trigonal Hg2ZnSb2 (P3m1) | HSE | volume per atom: 26.1 Å^3/atom
Mg4Zn3O7 (R3m), -3% biaxial strain in the (11-20) plane | rigid-ion Morse (force field) | volume per atom: 9.0 Å^3/atom
trigonal InSnO3 (P-31m), (0001)-plane biaxial strain: -1.6% | PET-OMat-S (machine-learned potential) | volume per atom: 17.5 Å^3/atom
cubic Na2O (Fd-3m), (111)-plane biaxial strain: +1% | r²SCAN | volume per atom: 41.2 Å^3/atom; vs lab value: unstrained Na2O (Fm-3m): volume 14.25 Å³/atom (diffraction)
rhombohedral CuTiNS (R-3m) | GGA-PBEsol | volume per atom: 12.5 Å^3/atom
triclinic CH3N3O2S (P-1) | r2SCAN+D3(BJ) | volume per atom: 11.1 Å^3/atom; vs lab value: volume 11.45 Å³/atom (120 K, diffraction)
tetragonal Ca2TeSe (P4/mmm) | PET-MAD-S 1.6 (machine-learned potential) | volume per atom: 27.1 Å^3/atom
trigonal Ca2Au2AsSb (P3m1), (0001)-plane biaxial strain: +2% | r²SCAN | volume per atom: 24.5 Å^3/atom
cubic VPt7 (Fm-3m) | MEAM (force field) | volume per atom: 14.8 Å^3/atom
monoclinic Sr2GeO2Te2 (C2/m), under an applied pressure of 1.5 GPa | GGA-PBEsol | volume per atom: 21.9 Å^3/atom
hexagonal FeGe (P6/mmm), uniaxial [0001] strain of -3% | GGA-PBEsol | volume per atom: 13.6 Å^3/atom; vs lab value: unstrained FeGe (P213): volume 12.89 Å³/atom (diffraction)
hexagonal TiPt2CoGe2 (P-6m2) | GGA-PBEsol | volume per atom: 14.2 Å^3/atom
rhombohedral BaLa2Ir (R-3m), (0001)-plane biaxial strain: +1% | r2SCAN+SOC | volume per atom: 42.0 Å^3/atom
cubic LaAg5 (F-43m) | r2SCAN+SOC | volume per atom: 20.4 Å^3/atom
monoclinic CsRbO2 (C2), C2 ordering, 62% unlike pairs | DFT-LDA | volume per atom: 21.8 Å^3/atom
tetragonal LaFeNb2O7Cl (P4/mmm) | PET-OMat-S (machine-learned potential) | volume per atom: 15.5 Å^3/atom
YGe2 (P6/mmm) | BLYP | volume per atom: 23.3 Å^3/atom
monoclinic BaSeP2O8 (C2/m) | MACE-MPA-0 (machine-learned potential) | volume per atom: 14.6 Å^3/atom
tetragonal Sc3Ru2Ga (P4/mmm), (001)-plane biaxial strain: -2% | GGA-PBEsol | volume per atom: 16.4 Å^3/atom
tetragonal Mn3PtPd2 (P4/mmm) | PET-OMat-S (machine-learned potential) (remark: not the ground state) | volume per atom: 15.1 Å^3/atom
monoclinic SnTa2Se4 (C2/m) | PET-OMat-S (machine-learned potential) | volume per atom: 23.4 Å^3/atom
rhombohedral SbGaS3 (R3m) | PET-OMAD-S+D3(BJ) (machine-learned potential) | volume per atom: 19.7 Å^3/atom
In3Sc2N5 (C2/m), +1% uniaxial strain along [001] | r²SCAN | volume per atom: 12.3 Å^3/atom
orthorhombic Ti3NbMn4 (Pmmm) | r²SCAN | volume per atom: 13.3 Å^3/atom